HSE06 run on tetragonal potassium chromium trifluoride finished: computed band gap = 3.46 eV
r²SCAN run on monoclinic Zn₂Si₂O₃(PO₄)₂ in C2 finished: computed band gap = 4.87 eV
vdW-DF-cx run on tetragonal ThBi₃Te in P4/nmm finished: computed band gap = 0.00 eV
GGA-PBEsol run on cubic LiRuCuSi in F-43m finished: computed band gap = 0.00 eV
r2SCAN+rVV10 run on hexagonal scandium oxychloride (ScOCl) in P-6m2 finished: computed band gap = 2.89 eV
HSE06 run on rhombohedral LiBa₄Nb₃O₁₂ in R3m finished: computed band gap = 4.57 eV
rev-vdW-DF2 run on rhombohedral Sb₂Se₂S in R-3m finished: computed band gap = 0.00 eV [experimental value: Sb2Se2S (alloy, Pnma): band gap = 1.25 eV (nanostructure, optical absorption)]
HSE06 run on monoclinic KCuCO₃ in P2₁/m finished: computed band gap = 3.31 eV
r2SCAN+D4 run on orthorhombic lithium aluminum selenide (LiAlSe₂) in Pna2₁ finished: computed band gap = 3.86 eV [experimental value: band gap = 3.6 eV (powder, optical band gap)]
DD-r2SCANH run on orthorhombic Li₂SiS₃ in Cmc2₁ finished: computed band gap = 5.07 eV
HSE06 run on monoclinic LiCa₄N₂F₃ in C2/m finished: computed band gap = 3.28 eV
HSE06 run on cubic platinum diselenide (PtSe₂) in Fd-3m finished: computed band gap = 1.30 eV [experimental value: PtSe2 (1T, P-3m1): band gap = 0.62 eV (film, bilayer, scanning tunneling spectroscopy)]
HSE06 run on cubic CsBaP in F-43m finished: computed band gap = 1.53 eV
HSE06 run on monoclinic Na₂TiO₃ in C2/m finished: computed band gap = 4.73 eV
r²SCAN run on cubic CsRbHfF₆ in F-43m finished: computed band gap = 8.15 eV
HSE06 run on rhombohedral Cs₂Tl₂V₂O₇ in R-3m finished: computed band gap = 3.59 eV
r2SCAN+rVV10 run on monoclinic CaY₂Te₂Br₄ in C2/m finished: computed band gap = 2.11 eV
optB86b-vdW run on TlInBr2 in Pmmn finished: computed band gap = 1.60 eV
HSE06 run on orthorhombic InSnCl₃ in Cmcm finished: computed band gap = 2.60 eV
r2SCAN+rVV10 run on hexagonal HfSb in P6₃/mmc finished: computed band gap = 0.00 eV
HSE06 run on orthorhombic zinc imide (ZnNH) in Pca2₁ finished: computed band gap = 1.95 eV
r²SCAN run on YbRh2Ge2 in I4/mmm finished: computed band gap = 0.00 eV
r2SCAN+rVV10 run on trigonal Li₂YS₂ in P-3m1 finished: computed band gap = 0.00 eV
HSE06 run on orthorhombic RbTlP₂Se₆ in Imm2 finished: computed band gap = 1.57 eV
HSE06 run on monoclinic zirconium titanate (ZrTiO₄) in P2/c finished: computed band gap = 4.75 eV [experimental value: ZrTiO4 (alloy, Pbcn): band gap = 3.65 eV (diffuse reflectance at room temperature)]
r2SCAN+rVV10 run on orthorhombic In(OH)F₂ in Pnma finished: computed band gap = 3.31 eV
HSE06 run on CuZnSb in F-43m finished: computed band gap = 0.00 eV
HSE06 run on ScGeS3 in C2/m finished: computed band gap = 1.67 eV
HSE06 run on hexagonal Cs₂AuCdSb in P6₃/mmc finished: computed band gap = 0.70 eV
HSE06 run on trigonal Mg₂ZnF₆ in P321 finished: computed band gap = 8.05 eV
HSE06 run on rhombohedral KSb(PO₄)₂ in R-3 finished: computed band gap = 5.19 eV
r2SCAN+rVV10 run on tetragonal KCu₈Se₈ in I4/mmm finished: computed band gap = 0.00 eV